We ran DFT-HSE06 on Ga4P2AsSb (P3m1, No. 156) (uniaxial [1-100] strain of -1%) and found that its calculated band gap is 0.27 eV.
When Ba3SrTaNbS9 (P3m1, No. 156) is calculated with DFT-PBEsol, the formation energy is -1.58 eV per atom.
When Ag2Cu4AsPS8 (Pm, No. 6) is calculated with DFT-HSE06, the formation energy is -0.32 eV per atom.
We ran MS2 on zinc-blende GaBi (F-43m) and found that its density of states within about 0.4 eV of the Fermi level is 0.119 states/eV per atom.
We ran DFT-r2SCAN on Mg2GaSi (Amm2, No. 38) (uniaxial [100] strain of -2.25%) and found that its lattice constant a is 3.827 Å, its lattice constant b is 4.116 Å, its lattice constant c is 9.598 Å, its density is 3.216 g/cm³, its mean distance to the nearest neighbour is 2.573 Å and its shortest distance from Ga to its first shell of neighbours is 2.437 Å.
When lanthanum nitride (LaN) (I-43m, No. 217) is calculated with r2SCAN+D4, the volume is 28.2 Å³ per atom. In the lab, LaN (Fm-3m) shows a volume of 18.30 Å³/atom (diffraction).
When V2Al (Cmcm, No. 63) (under 6 GPa pressure) is calculated with DFT-HSE06, the calculated band gap is 0.00 eV.
When CuInSSe (I212121) (-0.75% uniaxial strain along [001]) is calculated with r2SCAN+SOC, the energy relative to the unstrained cell is 0.173 meV/atom and the uniaxial stress, positive in tension is -0.319 GPa.
We ran DFT-r2SCAN on K3RbZnAs2 (R3m, No. 160) and found that its lowest optical phonon at the zone centre (negative if imaginary) is 36.96 cm⁻¹.
We ran HISS on VNb2 (I4/mmm) and found that its density of states within about 0.2 eV of the Fermi level is 1.220 states/eV per atom and its mean Fermi velocity is 4.539 10⁵ m/s.
When Ba3MgO4 (P6_3/mmc, No. 194) is calculated with AM05, the electron effective mass is 0.25 electron masses.
We ran DFT-r2SCAN on ScZrSnN (P-6m2) (on the lattice of ScTiSnN) and found that its mean distance to the nearest neighbour is 2.380 Å and its mean distance from the Zr site to its 3 nearest neighbours is 2.262 Å.